full-Heusler Co2HfSn: theory against experiment

### Net moment
| source | value | notes |
|---|---|---|
| measured | 0.393 μB | saturation moment per atom, Heusler |
| measured | 0.388 μB | saturation moment per atom, L2_1 |
| measured | 0.3875 μB | saturation moment per atom |
| measured | 0.3925 μB | saturation moment per atom |
| DFT (PBEsol) | 0.489 μB/atom | calculated |
| HISS | 0.581 μB/atom | calculated |
| PBEsol+SOC | 0.503 μB/atom | calculated |
| WC | 0.476 μB/atom | calculated |
| MS-B86bl | 0.5 μB/atom | calculated |
| hybrid DFT (HSE06) | 0.518 μB/atom | calculated |
| DFT (LDA) | 0.291 μB/atom | calculated |
| DFT (r2SCAN) | 0.5 μB/atom | calculated |
| rSCAN | 0.5 μB/atom | calculated |
| MS2 | 0.5 μB/atom | calculated |
| DFT (PBE) | 0.5 μB/atom | calculated |
| vdW-DF-cx | 0.485 μB/atom | calculated |

### Lattice constant a
| source | value | notes |
|---|---|---|
| measured | 6.218 Å | 298 K |
| measured | 6.227 Å | - |
| measured | 6.216 Å | polycrystal, powder XRD |
| measured | 6.201 Å | AlCu2Mn type, powder |
| DFT (r2SCAN) | 6.221 Å | calculated |
| DFT (PBEsol) | 6.169 Å | calculated |

### Density
| source | value | notes |
|---|---|---|
| measured | 11.56 g/cm³ | AlCu2Mn type, X-ray density |
| DFT (PBE) | 11.24 g/cm³ | calculated |
| DFT (PBEsol) | 11.74 g/cm³ | calculated |
| DFT (r2SCAN) | 11.45 g/cm³ | calculated |

### Volume
| source | value | notes |
|---|---|---|
| measured | 15.03 Å³/atom | diffraction |
| DFT (r2SCAN) | 15.05 Å³/atom | calculated |
| PET-OMat-S (machine-learned potential) | 15.24 Å³/atom | calculated |
| DFT (PBEsol) | 14.65 Å³/atom | calculated |
| DFT (PBE) | 15.33 Å³/atom | calculated |
| vdW-DF-cx | 14.97 Å³/atom | calculated |
| MACE-MPA-0 (machine-learned potential) | 14.93 Å³/atom | calculated |
| HISS | 15.37 Å³/atom | calculated |
| hybrid DFT (HSE06) | 15.29 Å³/atom | calculated |